gaseous PtI2 (name: platinum diiodide) was studied in G0W0@ωB97X-D3(BJ)//ωB97X-D3(BJ) (remark: not checked against measurements), where its E$_B$ of occupied level 1 (numbered from the HOMO, degenerate levels grouped) equals 9.5 eV, its E$_B$ of occupied level 2 (numbered from the HOMO, degenerate levels grouped) equals 9.8 eV, its E$_B$ of occupied level 3 (numbered from the HOMO, degenerate levels grouped) equals 9.8 eV, its E$_B$ of occupied level 4 (numbered from the HOMO, degenerate levels grouped) equals 9.9 eV, its E$_B$ of occupied level 5 (numbered from the HOMO, degenerate levels grouped) equals 10.1 eV and its E$_B$ of occupied level 6 (numbered from the HOMO, degenerate levels grouped) equals 10.7 eV.

Within DFT (r2SCAN), Al on Zr's site next to N on O's site in monoclinic ZrO2 (P21/c) (charge +3, at a 3-fold site of O, C1 symmetry, local vibrational mode: the 2nd highest of 2, an asymmetric O-N-O stretch) is found to have a fractional contribution of the defect's nitrogen atom to the kinetic energy of the mode of 0.62, a fraction of the mode's kinetic energy on one O atom 1.36 Å from the defect N atom of 0.27 and a fraction of the mode's kinetic energy on one O atom 1.30 Å from the defect N atom of 0.08.

Within DFT (r2SCAN), the $\mathrm{Al_{Zn}}$-$\mathrm{V_{Zn}}$ complex in sphalerite zinc selenide (charge -1, atom: Se with 3 Zn at 2.38 to 2.39 Å, 2.3 Å from the defect) is found to have a Se Bader charge q (ground state) of -0.74 e and a Δq$_{Bader}$(Se) relative to the pristine bulk of 0.06 e.

the reaction MoF$_2$* + H* → MoF* + HF* on Si-terminated Mo$_5$Si$_3$(110) was studied in rev-vdW-DF2 (remark: the saddle is only one stage's, and another may be higher; DFT didn't follow the whole path), where its stretched Mo-F bond length in the TS geometry (bond breaking) equals 2.20 Å, its transition-state F–H distance for the bond being formed equals 1.23 Å, its magnitude of the imaginary frequency at the transition state in the rigid-slab approximation equals 1030 cm^-1, its net charge on the adsorbate at the saddle point (Bader partitioning) equals -0.13 e and its change in forward activation energy on including zero-point energy equals -0.08 eV.

A surface Al atom (bonded to 3 N; 2.1 Å below the adsorbate-free surface's top heavy atom) beside intact adsorbed AlMe3 on AlN(0001), with three F for every four top Al atoms (coverage 1.00 per nm²) was studied in r2SCAN ΔSCF on r2SCAN+rVV10 geometries (remark: its lab check passed, but had no case like this; the slab has an unscreened polarization field; the slab's own field lowers the top's lines by roughly 0.55 eV against the substrate's; its calibration, in a metal, may not carry over; a bond of the surface opens), where its Al 2p3/2 binding energy (referenced to the vacuum level of the adsorbate-free surface, calibrated to one measured line) equals 80.79 eV.

Within DFT (r2SCAN), (111) cleavage through a layer of substitutional Sn on Ir sites in iridium (No. 225) (Sn coverage 3.91 atoms nm⁻² or 1 per 4 primitive 1×1 cells, no net cell charge, cleavage through a 2.22 Å interlayer gap, Sn on the relaxed free surface after separation) is found to have a work function φ (of the face with Sn) of 4.8 eV.

Within r2SCAN+rVV10, the reaction O-InMe2* + OH → O-InMe(OH)* + Me (ligand's substitution by a radical; following O-H* + InMe3 → O-InMe2* + CH4; the grafted In is bonded to one O and one OH of the surface) on hydroxylated bixbyite In2O3(111), with 3.4 bridging OH per nm² (1.78 nm² cell) (remark: not checked against measurements; other bonds change too) is found to have an E(separated products) − E(separated reactants) of -1.33 eV and a desorption energy E$_{des}$ (gaseous product) of 0.21 eV.

The point defect $\mathrm{Zn_{Hf}}$ in HZO (No. 7) (polar orthorhombic phase, Hf and Zr in alternate (001) planes, charge -1, spin 1/2, about C1 symmetry, nucleus: O with 1 Zn at 2.09 Å, 1 Hf at 2.26 Å and 1 Zr at 2.28 Å, with the most spin) was studied in hybrid DFT (HSE06) (remark: this charge is never the stable one), where its smallest-magnitude principal value of the ¹⁷O hyperfine tensor equals 76.6 MHz, its ¹⁷O principal hyperfine coupling constant (middle by magnitude) equals 77.2 MHz, its ¹⁷O principal hyperfine coupling constant (largest in magnitude) equals -301 MHz and its core-polarisation term of the isotropic ¹⁷O HFCC equals 108 MHz.

Within HSE06 on r2SCAN geometries, an O atom (bonded to 2 Ga and 1 Zn; 3.75 Å from the defect) at interstitial H (charge -1; as a hydroxyl; nearest metals Zn at 2.4 Å, Zn at 2.4 Å, Ga at 2.6 Å, In at 2.7 Å and Ga at 3.0 Å) in amorphous In-Ga-Zn oxide (In:Ga:Zn = 1:3:6) (remark: such values missed their lab check; a learned potential made the glass; metals trap two of the electrons, and in HSE06 such forms are almost never as stable as charge +1; includes a lasting rearrangement of the glass) is found to have a C_Q(¹⁷O) of 5.49 MHz.

Within r2SCAN+rVV10, the reaction N2H4(g) → N2H3* + H* (dissociative adsorption; N2H3 goes to the In atom and H to the N atom) at two bonded surface atoms (bare In and bare N) on clean InN(10-10) (1.61 nm² cell) is found to have a new N-In bond length in the product of 2.15 Å and a new H-N bond length in the product of 1.02 Å.

A Ga atom (neighbours O at 1.82, 1.83, 1.90, 2.15 and 2.26 Å; nearest metal Ga at 2.90 Å) in amorphous ternary oxide containing indium and gallium in a mole ratio of 1 to 5 (undefected host, quenched structure no. 7) was studied in r2SCAN ΔSCF (remark: not checked against measurements; a learned potential made the glass), where its Ga 2p core-level binding energy shift relative to the Ga average in the defect-free film equals 0.27 eV.

Within B3LYP-D4/C-PCM, the first intermediate in the aqueous cleavage of the Ga-O bond of GaCl2(H2O)-OGa(OH)2(H2O) (a cluster model of Ga2O3) by HF2⁻ (3 further explicit waters, etchant at 1 mol/L, a path on which the metal first binds the new group; at this point: with the bond whole and a new group other than water on the metal) is found to have a Ga–O distance to the leaving group of 2.022 Å, a Ga–F bond distance (new bond) of 1.921 Å and an angle θ between the newly formed bond and the bond to the leaving group (LG) of 90 °.

InGaZnO4 (R3m) with Re on 11.1% of the Zn sites (1.4×10²¹ cm⁻³) (crystal with Ga and Zn in separate layers, periodic array of neutral dopants, at the undoped r2SCAN lattice, site symmetry 1, no spin-orbit coupling) was studied in TASK on r2SCAN geometries (remark: not checked against measurements; another form is close in energy, and other methods may prefer it; one dopant per cell can't show mixed charge states), where its number of free electrons per dopant atom equals 1.

Within HSEsol, the $\mathrm{Ca_{Ga}}$-$\mathrm{Si_{Ga}}$ complex in β-gallium(III) oxide (minimum-energy configuration at every charge state) (remark: not checked against measurements) is found to have a lowest principal value of the force dipole tensor at defect charge q = 0 (positive when it dilates the crystal) of 5.1 eV, a P$_2$ (q = 0), elastic dipole tensor eigenvalue with P$_1$ ≤ P$_2$ ≤ P$_3$ (positive for expansion) of 8.9 eV and a maximum eigenvalue of the elastic dipole tensor P$_{ij}$ for q = 0 (positive = expansive) of 11.7 eV.

Within hybrid DFT (HSE06), the $\mathrm{La_{Hf}}$-$\mathrm{V_{O}}$ complex in monoclinic hafnia (No. 14) (minimum-energy configuration at every charge state) (remark: the supercell may bias an open shell's anisotropy; not checked against measurements) is found to have a strain derivative of the formation energy in charge state 0 under tensile biaxial strain in the (001) plane of -151 meV/% and a strain coefficient of the formation energy for uniaxial stress along [100], tension positive, charge state q = 0 of -44 meV/%.

The $\mathrm{B_{Si}}$-$\mathrm{Pt_{Si}}$ complex in silicon-I (μ$_{tot}$(q = +1) = 0 μB, μ$_{tot}$(q = 0) = 1 μB) was studied in DD-r2SCAN (remark: such values missed their lab check), where its lattice relaxation energy in charge state +1, starting from the relaxed structure of charge state 0 equals 0.07 eV, its HR factor, q = +1, starting at the q = 0 geometry equals 3.7, its effective vibrational quantum ħΩ at charge +1 along the generalized coordinate Q between charge states +1 and 0 equals 19 meV, its lattice relaxation energy in charge state 0, starting from the relaxed structure of charge state +1 equals 0.08 eV, its HR factor, q = 0, starting at the q = +1 geometry equals 3.9 and its effective vibrational quantum ħΩ at charge 0 along the generalized coordinate Q between charge states +1 and 0 equals 20 meV.

Within RPBE//rev-vdW-DF2, Sc(N(CH3)2)3 adsorbed on Al/Sc-terminated Al3Sc(111) precovered with 5.4 C2H5 per nm² (2.03 nm² cell) (remark: a rough estimate, and no saddle; the path's top lies elsewhere) is found to have an adlayer penetration energy, referenced to the gas-phase molecule of 4.93 eV.

Within DFT (r2SCAN), a Zn atom (bonded to 4 O; 3.70 Å from the defect) at an O vacancy holding two H (charge 0; as two H on metals; the missing O was bonded to 1 In, 1 Ga and 1 Zn; nearest metals Ga at 1.8 Å, Zn at 1.9 Å, In at 2.2 Å, Ga at 3.2 Å and Ga at 3.5 Å) in amorphous In-Ga-Zn oxide (In:Ga:Zn = 3:2:1) (remark: such values missed their lab check; a learned potential made the glass) is found to have a ⁶⁷Zn NQCC (C_Q) of -19.1 MHz and a η$_Q$ of 0.63.

Within RPBE ΔSCF on r2SCAN+rVV10 geometries, a surface N atom (bonded to 5 Ta, and to In of the adsorbate; 0.6 Å below the adsorbate-free surface's top heavy atom) beside intact adsorbed InMe3 on bare cubic TaN(100), distorted (coverage 0.65 per nm²) (remark: its lab check passed, but had no case like this; the thin slab distorts; the surface is metastable, as it has a lower form; the slab is probably too thin, so it may be 0.4 eV off; at best metastable, as a reacted form is lower) is found to have an E$_B$(N 1s) (E$_F$ = 0, calibrated to one experimental line) of 397.62 eV and a ΔBE(N 1s) vs. the substrate peak of -0.83 eV.

SiH3N(CH3)2 adsorbed on Si-terminated PtSi(011) (axes b < a < c) precovered with 3.8 CH2CHCH2 per nm² (periodic surface cell of 1.58 square nanometres) was studied in rev-vdW-DF2 (remark: this method missed its lab check on clean surfaces), where its adsorption energy (negative values indicate binding) equals -0.45 eV.

Within HSE06-D3(BJ)//r2SCAN+rVV10 with a CCSD(T) cluster correction, the reaction O-H* + POCl3 → O-POCl2* + HCl (first ligand exchange) on α-cristobalite SiO$_2$(101) slab with 4.9 single Si–OH groups per square nanometer of surface (computational cell spanning 1.63 nm^2) (remark: r2SCAN+rVV10 missed its lab check on barriers) is found to have a reaction barrier with respect to the adsorbed initial state of 1.74 eV, an E$_{TS}$ relative to the separated reactants of 1.01 eV and an E$_a$,rev (from adsorbed products) of 2.45 eV.

Ti on Si's site next to interstitial O in 4H-SiC (P63mc) (4H polytype, charge -1, spin 1/2, on the quasi-cubic site of Si, about Cs symmetry, nucleus: Si with 4 C at 1.87 to 1.89 Å, 5.21 Å from the atom with the most spin) was studied in DD-PBE0 on HSE06 geometries (remark: this charge is never the stable one; sensitive to the k-mesh), where its spin density integrated over the atom's Voronoi cell equals 0.007 electrons.

Within unimolecular rate theory on ωB97M(2)//PBE0-D3(BJ), gaseous Zn(C2H5)2 (10 Pa in 100 Pa of N2) (remark: the same calculation in ωB97M-V missed its lab check on main-group rates; faster routes may be missing) is found to have a log10 of the summed rate of all one-step unimolecular decomposition pathways in s⁻¹ at 100 °C of -14.5, a log10 of the summed rate of all one-step unimolecular decomposition pathways in s⁻¹ at 200 °C of -8.7, a log10 of the summed rate of all one-step unimolecular decomposition pathways in s⁻¹ at 300 °C of -4.9, a log10 of the summed rate of all one-step unimolecular decomposition pathways in s⁻¹ at 400 °C of -2.1 and a temperature at which the overall one-step unimolecular dissociation rate reaches 0.01 s⁻¹ of 400 °C.

platinum cobaltate delafossite was studied in DFT (PBEsol), where its lattice constant a equals 2.8094 Å and its c lattice constant equals 17.7011 Å. In experiments on it, a = 2.82, c = 17.8 Å (delafossite).